Calculated properties

| formula | symmetry | functional | remark | result | observed |
|---|---|---|---|---|---|
| In4AlAs5 | I-4m2 | MACE-MPA-0+D3(BJ) (machine-learned potential) | - | bulk modulus 62 GPa | - |
| zircon-type yttrium orthovanadate | - | PET-OMAD-S (machine-learned potential) | - | volume 13 Å³/atom | volume = 13.28 Å³/atom (diffraction) |
| CuAuAg₄ | C2/m | PBEsol | without LO-TO splitting | highest zone-center phonon frequency 193 cm-1 | - |
| AgH₃N₃C₃O₃Cl | R3m | r2SCAN | - | formation energy -0.7 eV/atom | - |
| ScNi₂Zn | Immm | PBEsol | - | highest zone-centre vibration of the computed cell 269.2 cm⁻¹ | - |
| Ba₄AsI₅ | C2/m | HSE06 | without LO-TO splitting | highest zone-center phonon frequency 130 cm-1 | - |
| HfZr2Ru3 | P4/mmm | HSE06 | - | density of states within about 0.4 eV of the Fermi level 0.184 states/eV per atom | - |
| Cd5Se3Te2 | Imm2 | bond-order (force field) | - | volume 30 Å³/atom | - |
| W2GeSi3 | P4/mmm | r2SCAN | - | volume 14 Å³/atom | - |
| Si₄C₃Ge | I-42m | PBEsol | - | volume 13 Å³/atom | - |
| vanadium diboride | R-3m | PBEsol+DMFT | - | largest lasting moment of a d shell in the paramagnet 0.062 μB; largest instantaneous moment of a d shell 1.766 μB; mass enhancement of the quasiparticles 1.178 | - |
| TlSnSe₃ | P-31m | r2SCAN+D3(BJ) | - | volume 29 Å³/atom | - |
| LiSrBi | P4/nmm | LDA | - | calculated band gap 0.7 eV | - |
| IrSb | P63/mmc | LDA | - | volume 19 Å³/atom | - |
| HfV₃Ru₄ | P4/mmm | HSE06 | - | density of states within about 0.2 eV of the Fermi level 0.326 states/eV per atom; spin polarisation near the Fermi level 56.77 %; largest spin moment on one atom 2.094 μB | - |
| fcc platinum | - | LDA (VWN) | - | density of states within about 0.2 eV of the Fermi level 1.800 states/eV per atom; mean Fermi velocity 4.353 10⁵ m/s | - |